First-principles data

Task: estimate the PBE result for N substituting for S (next to 1 S) in FeMg3S8 (R-3) (12.5% N).
Answer: largest on-site spin moment 0.351 μB

Q: What does HSE06 give for Ba₂FeNbO₆ (BFN) (P4/mmm) (remark: not the ground state)?
A: The largest on-site spin moment is 4.232 μB.

Task: estimate the LDA result for a neutral native Ge interstitial in hexagonal Bi₂Ge₂Te₅ (36-atom cell).
Answer: largest on-site spin moment 0.000 μB

Experiment gives CoCl2 (R-3m) an ordered moment of 3.1 μB (rhombohedral, for Co, neutron diffraction).
Q: What does rVV10 give for CdCl2-type cobalt(II) chloride?
A: The largest on-site spin moment is 2.505 μB.

Task: estimate the r²SCAN result for Mg₃FeF₈ (magnesium iron fluoride) (Cmmm).
Answer: largest on-site spin moment 3.616 μB

Q: What does PBEsol give for a P-on-O substitution in rutile titania (P4₂/mnm) (1 in 16)?
A: The largest on-site spin moment is 0.342 μB.

Q: What does HSEsol give for N₁₅OSi₁₂ (Pm) (remark: doubtful)?
A: The largest on-site spin moment is 0.000 μB.

As measured, Mn2V2O7 (alpha, triclinic, P-1) has an ordered moment of 5.19 μB (single crystal, for Mn, 4 K, single-crystal neutron diffraction refinement).
Q: What does PBEsol+U give for Mn2V2O7 (C2/m)?
A: The largest on-site spin moment is 4.286 μB.

Task: estimate the HSE06 result for Cs2CoNiCl6 (P-3m1).
Answer: largest on-site spin moment 2.676 μB

Q: What does PBEsol give for the (100) surface plane of CrSnO₄ (chromium tin oxide) (Cmmm) (9.8 Å film)?
A: The largest on-site spin moment is 2.233 μB.

Task: estimate the r2SCAN+D3(BJ)-ATM result for a Cd-on-Y substitution (site 3 of 4) in YInN₂ (yttrium indium nitride) (Imm2) (1 in 8).
Answer: largest on-site spin moment 0.140 μB

Q: What does LDA give for TiGaCl6 (R3)?
A: The largest on-site spin moment is 0.599 μB.

Q: What does PBEsol give for a 2D sheet of Br₅ClCrTi?
A: The largest on-site spin moment is 2.846 μB.

Task: estimate the PBEsol result for Sr₂TiMnO₆ (strontium titanium manganese oxide) (P4/mmm) (remark: not the ground state).
Answer: largest on-site spin moment 2.570 μB

Task: estimate the r²SCAN result for ScTiFe₂O₆ (scandium titanium iron oxide) (R3) (remark: not the ground state).
Answer: largest on-site spin moment 3.899 μB

Task: estimate the PBEsol result for HfNbO₈TiV (Pmmm) (remark: doubtful).
Answer: largest on-site spin moment 1.448 μB